First-principles data

crystal  symmetry  case  method  remark  result  experimental value
Tl₂VCS  P6̄m2  (112̄0) surface, slab thickness = 3.5 Å  DFT-LDA  -  CBM depth below vacuum 3.64 eV  -
Fe2AsI  P4mm  -  rev-vdW-DF2  -  electronic density of states near the Fermi level (within about 0.4 eV) 0.710 states/eV per atom; spin polarization near E_F -7.27 %; G_Hill 26.27 GPa; VRH Young's modulus 65.80 GPa; elastic stiffness constant C11 95.39 GPa; elastic stiffness constant C12 59.47 GPa  -
MoSeTe  -  neutral Se_Mo defect in a sheet, simulation box of 36 atoms  DFT (PBE)  doubtful  CBM depth below vacuum 4.69 eV  -
PtHg₂GaPb₂  R3̄m  -  SevenNet-0 (machine-learned potential)  doubtful: it relaxed to a cell whose proportions differ from the given one's by over 8%  G_Hill 6.03 GPa; VRH Young's modulus 17.14 GPa; elastic stiffness constant C11 48.88 GPa; elastic stiffness constant C12 35.04 GPa; elastic stiffness constant C13 32.88 GPa; elastic stiffness constant C33 35.08 GPa  -
La₂Al₂I  P6₃/mmc  -  DFT (PBE)  -  electronic density of states near the Fermi level (within about 0.4 eV) 0.499 states/eV per atom  -
BiSbI₆  -  freestanding sheet  DFT (PBE)  -  CBM depth below vacuum 4.03 eV  -
Ta₂NbGe₄Si₂  C222  (001) surface, slab thickness = 6.7 Å  DFT (PBEsol)  -  mean nearest-neighbour (NN) spacing 2.633 Å; distance between the top and bottom atomic planes of the slab 4.661 Å; shortest interatomic distance 2.539 Å  -
ordered Cs₀.₅Rb₀.₅Cl  P3̄m1  (101̄0) surface, slab thickness = 4.0 Å  HSE06@PBE  -  computed smallest valence-to-conduction band gap at the same k-point 5.691 eV  -
wurtzite CdS  P6₃mc  (112̄0) surface, slab thickness = 8.3 Å  BLYP  -  E_vac − E_VBM 5.88 eV  CdS (P63mc): ionisation energy = 7.26 eV (photoemission)
ZnCr2O4  I41/amd  Cu substituting for Zn, 1 in 4  DFT (PBEsol)  doubtful  M_tot per cell 0.017 μ_B; maximum atom-resolved spin moment 2.654 μ_B  -
Li₂PdO₂  Immm  N_O defect, doped with 10% nitrogen  r2SCAN0  -  computed widest gap in the density of states around E_F 3.362 eV; computed ε(lowest unoccupied) − ε(highest occupied) 3.362 eV; M_tot per cell 1 μ_B; maximum atom-resolved spin moment 0.555 μ_B  -
ordered In₀.₅Ga₀.₅Se  R3m  freestanding sheet, 1 layer thick  DFT-LDA  -  effective mass of electrons 0.15 m_0  -